First-principles data

| compound | space group | case | theory | remark | result | measured |
|---|---|---|---|---|---|---|
| cubic As1 Li1 Rh2 | Fm3̄m | P = 3 GPa | optB88-vdW | - | wavenumber of the lowest-lying optical phonon at the Brillouin zone centre (negative if imaginary) 163.8 1/cm | - |
| trigonal Al1 As1 Ga1 P3 | P3m1 | - | PET-OMat-S (machine-learned potential) | - | wavenumber of the lowest-lying optical phonon at the Brillouin zone centre (negative if imaginary) 55.70 1/cm | - |
| monoclinic Nb1 O8 Ta3 | C2/m | - | DFT-PBEsol | - | wavenumber of the lowest-lying optical phonon at the Brillouin zone centre (negative if imaginary) -121.5 1/cm | - |
| orthorhombic Al1 In1 P1 Sb1 | Pmm2 | biaxially strained by -1% in the (001) plane | DFT-PBE | - | wavenumber of the lowest-lying optical phonon at the Brillouin zone centre (negative if imaginary) 64.36 1/cm | - |
| wurtzite GaP | P63mc | - | DFT-PBEsol | - | wavenumber of the lowest-lying optical phonon at the Brillouin zone centre (negative if imaginary) 73.05 1/cm | - |
| rhombohedral Mg5 S1 Te4 | R3m | - | PET-MAD-S 1.6 (machine-learned potential) | - | wavenumber of the lowest-lying optical phonon at the Brillouin zone centre (negative if imaginary) 26.40 1/cm | - |
| tetragonal P1 Pb1 S1 Y1 | P4/mmm | - | SevenNet-0 (machine-learned potential) | - | wavenumber of the lowest-lying optical phonon at the Brillouin zone centre (negative if imaginary) 39.71 1/cm | - |
| monoclinic Hf1 N8 Si5 | Pm | - | PET-OMAD-S+D3(BJ) (machine-learned potential) | - | wavenumber of the lowest-lying optical phonon at the Brillouin zone centre (negative if imaginary) 48.87 1/cm | - |
| cubic Al1 As4 Ga3 | P4̄3m | with the lattice vectors of AlIn₃As₄ | DFT-PBEsol | doubtful | wavenumber of the lowest-lying optical phonon at the Brillouin zone centre (negative if imaginary) 80.87 1/cm | - |
| tetragonal perovskite lead titanate | - | -1.5% [001] uniaxial strain | DFT-PBE | - | wavenumber of the lowest-lying optical phonon at the Brillouin zone centre (negative if imaginary) 95.65 1/cm; ε_∞ (isotropic average) 6.228; long-wavelength index of refraction (isotropic average) 2.496; linear birefringence (e-ray index minus o-ray index) -0.074 | unstrained PbTiO3 (P4mm): electronic permittivity = 6.25, refractive index = 2.668 (ceramic, at 633 nm, 300 K, ellipsometry) |
| wurtzite zinc oxide | P6₃mc | -2% [11̄00] uniaxial strain | PW91 | - | wavenumber of the lowest-lying optical phonon at the Brillouin zone centre (negative if imaginary) 100.3 1/cm | - |
| trigonal Ga2 Ge2 Te5 | P3̄m1 | - | DFT (LDA) | - | wavenumber of the lowest-lying optical phonon at the Brillouin zone centre (negative if imaginary) -43.04 1/cm | - |